Calculated properties

Crystal & Symmetry & System & Method & Remark & Result & experiment \\
\hline
Al4P3N & P-43m & - & LDA & - & lowest zone-center optical phonon frequency (negative if imaginary) 148.5 cm^-1 & - \\
SrMgHfTiO₆ & F-43m, #216 & - & PBEsol & - & volume per atom 13 A^3/atom & - \\
rocksalt sodium bromide & Fm-3m, #225 & - & PBE+D3(BJ) & - & mh* (harmonic average over directions) 0.969 mₑ & - \\
ScCo3B2 & P6/mmm & - & PBEsol & - & ρ 6.789 g/cm^3; mean NN distance 2.154 Å; a 4.840 Å; lattice constant c 2.935 Å; avg. NN distance at the Sc site (20 neighbors) 2.830 Å & a = 4.864 Å (298 K) \\
Ag₂Ni₃Sn₂ & C2/m, #12 & -2.4% (001) biaxial strain & MACE-MPA-0 (machine-learned potential) & - & volume per atom 17 A^3/atom & - \\
HfO2 & P42/nmc & - & PBE & - & Voigt–Reuss–Hill shear modulus 40.32 GPa; Hill-averaged Young's modulus 112.4 GPa; c11 353.0 GPa; c12 226.0 GPa; c13 59.93 GPa & HfO2 (P21/c): shear modulus = 109.2 GPa (powder, sonic resonance at room temperature), Young's modulus = 283.6 GPa (powder, sonic resonance at room temperature) \\
tausonite (strontium titanate) & - & under an applied pressure of 1.5 GPa & PBEsol0 & - & theoretical E_gap 4.0 eV & SrTiO3 (cubic perovskite, Pm-3m) at ambient pressure: band gap = 3.2 eV \\
titanium dioxide(B) & C2/m, #12 & under an applied pressure of 6 GPa & GFN1-xTB (tight binding) & without LO-TO splitting & maximum zone-center phonon frequency (no LO-TO splitting) 792 cm^-1 & TiO2 (C2/m): highest zone-centre phonon = 857 cm⁻¹ (nanostructure, Raman spectroscopy) \\